DFT results

At the r2SCAN+SOC level, Ta4AlW5 (space group P4/mmm) (+2.4% biaxial strain in the (100) plane) shows a mean density of states in a window of roughly ±0.2 eV centred on E_F of 0.664 states/eV per atom.
At the HSE12s level, Ir7Mo (space group P-6m2) shows a mean density of states in a window of roughly ±0.2 eV centred on E_F of 0.690 states/eV per atom.
According to r2SCAN, FeCrH (space group Pmma) (+0.75% biaxial strain in the (100) plane) has a mean density of states in a window of roughly ±0.2 eV centred on E_F of 0.735 states/eV per atom, an E_strain of 1.592 meV per atom and an average in-plane stress (σ_xx + σ_yy)/2 (tensile > 0) of 4.380 GPa.
At the HSE06 level, ordered TiSe1.5Te0.5 (space group R3m) (remark: doubtful) shows a calculated bandgap of 0.41 eV.
According to LDA, ScCo2C (space group P6222) (+2.4% uniaxial strain along [1-100]) has a mean density of states in a window of roughly ±0.4 eV centred on E_F of 0.898 states/eV per atom.
At the HSE06+D3(BJ) level, SO3 (space group P21/c) shows a calculated E_g^dir of 7.599 eV.
At the rSCAN level, Ni3CoSi2 (space group P-6m2) (remark: doubtful: it includes the strain energy of another functional's geometry) shows a formation energy from the elements of -0.42 eV/atom.
At the PET-OMAD-S (machine-learned potential) level, Ag6SbPS6 (space group R3) (remark: without LO-TO splitting) shows an ω_max(Γ) of 422 1/cm.
According to DSH, Pb2H4O2SSe (space group Pc) has a calculated bandgap of 2.13 eV.
At the HISS level, MoV4Hf (space group Cmmm) (on the lattice of TiV4Mo) shows a calculated bandgap of 0.00 eV.
According to PBEsol, LaGaSe2 (space group Cm) has a V/N of 23.9 Å³/atom.
According to HSE06+D3, Sn3CdO4 (space group I4mm) (at 8 GPa) has a calculated E_g^dir of 1.580 eV.
According to PET-OMat-S (machine-learned potential), VZr2Ge6 (space group C222) has a modulus of rigidity (Hill average) of 73.05 GPa, a Young's modulus (Voigt–Reuss–Hill average) of 181.3 GPa, a Poisson's ratio (Hill) of 0.241, a polycrystalline P-wave velocity of 5.469 km/s, a speed of sound (shear waves, polycrystal) of 3.194 km/s and an elastic Debye temperature θ_D of 408.2 K.
At the r2SCAN level, ordered Ta1.5Nb0.5O5 (space group Cm) (+1.6% biaxial strain in the (001) plane) (remark: doubtful) shows a reciprocal of the direction-averaged inverse hole effective mass of 2.206 m₀.
At the rVV10 level, C3H9ClSi (space group P21/m) (+3% biaxial strain in the (100) plane) shows a V/N of 11.2 Å³/atom. In the lab, unstrained C3H9ClSi (P21/m) shows a volume of 11.72 Å³/atom (157 K, diffraction).
According to r2SCAN, tetragonal GeS2 (space group I-42d) has a C33 of 45.91 GPa, a C44 of 28.33 GPa, a Poisson's ratio (Hill) of 0.223, a polycrystalline P-wave velocity of 3.821 km/s, a speed of sound (shear waves, polycrystal) of 2.282 km/s and an elastic Debye temperature θ_D of 260.0 K. Experimentally, GeS2 (amorphous) has a Debye temperature of 170 K (low-temperature limit).